{"compound": "Pb4S3Se", "space_group": "Cmmm, no. 65", "method": "BEEF-vdW", "calculated widest DOS gap near the Fermi level EF [eV]": 0.623, "calculated HOMO-LUMO energy gap ΔEHL [eV]": 0.623}
{"compound": "GaBP2", "space_group": "Pm, no. 6", "system": "neutral Ga on the B site (site 1 of 3), 24-atom cell", "method": "r2SCANh", "calculated widest DOS gap near the Fermi level EF [eV]": 1.144, "calculated HOMO-LUMO energy gap ΔEHL [eV]": 1.144}
{"compound": "CdHgS2", "space_group": "I-42d", "system": "In substituting for Cd, 1 in 8", "method": "r2SCAN+SOC", "calculated widest DOS gap near the Fermi level EF [eV]": 0.541, "calculated HOMO-LUMO energy gap ΔEHL [eV]": 0.000}
{"compound": "Zn3In2Se6", "space_group": "P3m1, no. 156", "system": "neutral Se vacancy (next to 3 In and 1 Zn), 33-atom cell", "method": "PBE0", "calculated widest DOS gap near the Fermi level EF [eV]": 1.660, "calculated HOMO-LUMO energy gap ΔEHL [eV]": 1.660}
{"compound": "hexagonal ZnTe", "space_group": "P63mc, no. 186", "system": "Na-on-Zn substitution, 1 in 18", "method": "DFT (LDA)", "calculated widest DOS gap near the Fermi level EF [eV]": 1.036, "calculated HOMO-LUMO energy gap ΔEHL [eV]": 0.000, "measured": "ZnTe (P63mc): band gap 2.3 eV (nanostructure, micro-photoluminescence of single nanowires at room temperature)"}
{"compound": "Ca3UO6", "space_group": "R-3", "method": "hybrid DFT (HSE06)", "calculated widest DOS gap near the Fermi level EF [eV]": 4.180, "calculated HOMO-LUMO energy gap ΔEHL [eV]": 4.180}
{"compound": "fergusonite YNbO4", "system": "Sb-on-Y substitution, 1 in 4", "method": "DD-PBE0", "calculated widest DOS gap near the Fermi level EF [eV]": 4.103, "calculated HOMO-LUMO energy gap ΔEHL [eV]": 4.103, "measured": "undoped YNbO4 (C2/c): band gap 4.4 eV (transmittance)"}
{"compound": "CdZn5S4Se2", "space_group": "Pm, no. 6", "method": "RS-DDH", "calculated widest DOS gap near the Fermi level EF [eV]": 2.821, "calculated HOMO-LUMO energy gap ΔEHL [eV]": 2.821}
{"compound": "Y3Sc2In3N8", "space_group": "C2/m, no. 12", "system": "neutral In vacancy (site 1 of 2), 32-atom cell", "method": "hybrid DFT (HSE06)", "calculated widest DOS gap near the Fermi level EF [eV]": 1.672, "calculated HOMO-LUMO energy gap ΔEHL [eV]": 0.000, "net μ_spin per cell [Bohr magnetons]": 3, "largest local magnetic moment (spin contribution) [Bohr magnetons]": 0.562}
{"compound": "NiCdF6", "space_group": "R-3, no. 148", "system": "neutral Cd on the Ni site, 32-atom cell", "method": "DD-r2SCANH", "remark": "doubtful", "calculated widest DOS gap near the Fermi level EF [eV]": 2.523}
{"compound": "Ba3CaTe4", "space_group": "Cmmm, no. 65", "system": "Cl-on-Te substitution (next to 5 Ba and 1 Ca), 1 in 16", "method": "DFT (PBEsol)", "calculated widest DOS gap near the Fermi level EF [eV]": 1.398, "calculated HOMO-LUMO energy gap ΔEHL [eV]": 0.000}
{"compound": "Hf3GeO8", "space_group": "I-42m, no. 121", "system": "Lu-on-Hf substitution (8-fold site), 1 in 12", "method": "HSE12s", "calculated widest DOS gap near the Fermi level EF [eV]": 6.336, "calculated HOMO-LUMO energy gap ΔEHL [eV]": 0.000, "net μ_spin per cell [Bohr magnetons]": 1, "largest local magnetic moment (spin contribution) [Bohr magnetons]": 0.149}
{"compound": "Al8AsSb7", "space_group": "P3m1, no. 156", "method": "DFT (PBEsol)", "calculated widest DOS gap near the Fermi level EF [eV]": 0.268, "calculated HOMO-LUMO energy gap ΔEHL [eV]": 0.268}
{"compound": "MgMn4O8", "space_group": "C2, no. 5", "system": "S-on-O substitution (site 4 of 4), 1 in 16", "method": "hybrid DFT (HSE06)", "calculated widest DOS gap near the Fermi level EF [eV]": 1.808, "calculated HOMO-LUMO energy gap ΔEHL [eV]": 1.808, "net μ_spin per cell [Bohr magnetons]": 0.000, "largest local magnetic moment (spin contribution) [Bohr magnetons]": 3.433}
{"compound": "MgAl4O7", "space_group": "C2/c, no. 15", "system": "neutral Mg self-interstitial, 48-atom cell", "method": "hybrid DFT (HSE06)", "calculated widest DOS gap near the Fermi level EF [eV]": 4.048, "calculated HOMO-LUMO energy gap ΔEHL [eV]": 2.208}
{"compound": "Ca4Bi2O", "space_group": "I4/mmm", "system": "As substituting for Bi, 1 in 10", "method": "hybrid DFT (HSE06)", "calculated widest DOS gap near the Fermi level EF [eV]": 1.515, "calculated HOMO-LUMO energy gap ΔEHL [eV]": 1.515}